evGW@r2SCAN run on ZnBi2ZrO6 (R3) finished: computed smallest direct gap = 4.650 eV
HSE06 run on In3Al2P2As3 (R3m) finished: computed smallest direct gap = 1.383 eV, hole mass (harmonic mean over directions) = 0.197 m_e
LDA run on HgMg2S2Se (R3m) finished: computed smallest direct gap = 0.546 eV
DD-RSH-CAM run on ZnHfO3 (R3c) finished: computed smallest direct gap = 6.774 eV
GW (G0W0 from PBE) run on ZrTiHf2O8 (Immm) finished: computed smallest direct gap = 4.492 eV
r2SCAN run on Hg3ZnSTe3 (R3m), under biaxial strain of +2.4% in the (11-20) plane (remark: doubtful: the gap is so narrow that the bands may be crossed or inverted) finished: computed smallest direct gap = 0.124 eV
HSE06 run on Cs2BaCd2Se4 (C2/m) finished: computed smallest direct gap = 2.404 eV
DD-PBE0+SOC run on IrBiTe (P213) finished: computed smallest direct gap = 0.870 eV
HSEsol run on AlSiSe (R-3m), in the AlSiS lattice finished: computed smallest direct gap = 2.650 eV
HSE03 run on SrTiO3 (R-3) finished: computed smallest direct gap = 5.146 eV; vs experimental value: SrTiO3 (Pm-3m): smallest direct gap = 3.74 eV (photoelectrolysis quantum efficiency)
HSE06 run on ZnN6 (C2), under biaxial strain of -1.6% in the (001) plane finished: computed smallest direct gap = 4.877 eV
HSE06 run on InAlP2 (P-4m2), under biaxial strain of -1.5% in the (100) plane finished: computed smallest direct gap = 1.956 eV; vs experimental value: In0.5Al0.5P (zincblende random alloy, F-43m): smallest direct gap = 2.6 eV (film, low-temperature optical absorption)
PBEsol run on YScGe2O7 (C2), under biaxial strain of -0.8% in the (001) plane finished: computed smallest direct gap = 4.090 eV
HSE06 run on Al2Se5 (I4/m), under biaxial strain of +1% in the (001) plane finished: computed smallest direct gap = 2.549 eV
optPBE-vdW run on MgCu2GeTe4 (I-42m), under 8 GPa finished: computed smallest direct gap = 0.278 eV
DD-r2SCANH+SOC run on BaLaF5 (C2/c) finished: computed smallest direct gap = 12.04 eV
RS-DDH run on BaSrScNbO6 (Cm), +1% biaxial strain parallel to (001), zero out-of-plane strain finished: computed smallest direct gap = 4.787 eV
PBEsol run on Mg3ZnO4 (R-3m) finished: computed smallest direct gap = 3.285 eV
HSEsol run on CaMgGe (P4/nmm) finished: computed smallest direct gap = 0.520 eV, hole mass (harmonic mean over directions) = 0.254 m_e
r2SCAN run on NaCuHgSnSe4 (I-4), under biaxial strain of -2.4% in the (110) plane finished: computed smallest direct gap = 0.240 eV
QSGW run on MgAs2O6 (P-31m) finished: computed smallest direct gap = 7.219 eV
HSE06 run on CdGa2O4 (Fd-3m), in the ZnGa2O4 lattice finished: computed smallest direct gap = 4.168 eV; vs experimental value: unstrained CdGa2O4 (Fd-3m): band gap = 3.5 eV (powder, diffuse reflectance)
HSE06 run on Ba2NH (P-3m1) finished: computed smallest direct gap = 2.411 eV
WC run on cubic perovskite SrSiO3, under 10 GPa finished: computed smallest direct gap = 4.211 eV
HISS run on Tl2ZrF6 (P-3m1), under biaxial strain of +1% in the (0001) plane finished: computed smallest direct gap = 6.708 eV
M06-2X run on LiBa4CuC2O10 (I-42m), +0.75% [100] uniaxial strain finished: computed smallest direct gap = 6.559 eV
HISS+SOC run on Al3PSb2 (P3m1) finished: computed smallest direct gap = 0.798 eV
HSE06 run on beta-CuAlO2 finished: computed smallest direct gap = 2.172 eV
SG4 run on LaLuTa2O8 (C2) finished: computed smallest direct gap = 4.045 eV
B3PW91 run on MgZn4SeTe4 (Imm2) finished: computed smallest direct gap = 2.520 eV
LDA run on orthorhombic perovskite LaScO3, +1.2% [010] uniaxial strain finished: computed smallest direct gap = 4.035 eV; vs experimental value: unstrained LaScO3 (Pnma): band gap = 6.0 eV (onset of optical conductivity)
HSEsol run on InAlAsSb (P2221) finished: computed smallest direct gap = 0.854 eV